AuLaSn (F-43m), (110) face, d_slab = 9.7 Å | r2SCAN meta-GGA | ionization potential: 3.40 eV
NiAu7 (Fm-3m), Pt substituting for Au (next to 10 Au and 2 Ni), 1 in 28 | AM05 (remark: doubtful: it includes the strain energy of another functional's geometry) | ΔE_sub: 0.03 eV
HfN2Ti (C2/m), (100) face, d_slab = 4.6 Å | DFT (PBEsol) | surface energy: 3.06 J m⁻²
Ge6Se5Te (Cm), (010) face, d_slab = 11.9 Å | SevenNet-0 (machine-learned potential) | surface energy: 0.20 J m⁻²
HfTaGe (P4/nmm), (001) surface, 7.4 Å film | optB88-vdW | electronic DOS in a window of about ±0.2 eV centered on the Fermi energy: 1.409 states/eV per atom
full-Heusler Ru2SiTi | mBEEF (remark: doubtful: it includes the strain energy of another functional's geometry) | formation enthalpy: -0.99 eV/atom
α-lithium oxide | DFT (PBEsol) | computed largest eigenvalue gap in the neighborhood of the Fermi level: 4.907 eV | computed ε(lowest unoccupied) − ε(highest occupied): 4.907 eV [expt.: optical gap = 6.6 eV (optical absorption)]
Bi3Zr4 (I-43d), Sb dopant on a Bi site (Sb_Bi), sublattice concentration 1/12 | HSE06 hybrid DFT | ΔE_sub: -0.89 eV
Ba2Ge3NiPt4 (P-4m2), neutral Ni on the Ge site (Ni_Ge) (4-fold site), 30 atoms per supercell | HSE06 hybrid DFT | electronic DOS in a window of about ±0.4 eV centered on the Fermi energy: 0.467 states/eV per atom
Ca5GaZn4 (P4/mmm), (101) face, d_slab = 10.6 Å | r²SCAN+SOC | work function: 3.09 eV
AlAs2In3Sb2 (Amm2) | PBEsol+D3(BJ) (remark: doubtful: it includes the strain energy of another functional's geometry) | ΔH_mix relative to In3AlSb4 (Amm2) and In3AlAs4 (Amm2): 22.53 meV per atom
anti-Th3P4-type As3Yb4, neutral interstitial Xe atom (Xe_i), 28 atoms per supercell | HSE12s | electronic DOS in a window of about ±0.4 eV centered on the Fermi energy: 0.260 states/eV per atom
La2Sr (I4/mmm) | AM05 | Debye temperature ΘD from the average sound velocity: 151.4 K
NaLiCO3 (lithium sodium carbonate) (P-62m), Cl dopant on an O site (Cl_O) (5-fold site), sublattice concentration 1/18 | HSE06 hybrid DFT | ΔE_sub: 3.84 eV
Pd7Pt2 (P-62m), neutral Pd on the Pt site (Pd_Pt), palladium-rich, 27 atoms/cell | MS1 (remark: doubtful: it includes the strain energy of another functional's geometry) | formation energy E_f: 0.34 eV
Al3Ga3InP7 (R3m) | TASK | computed largest eigenvalue gap in the neighborhood of the Fermi level: 2.066 eV | computed ε(lowest unoccupied) − ε(highest occupied): 2.066 eV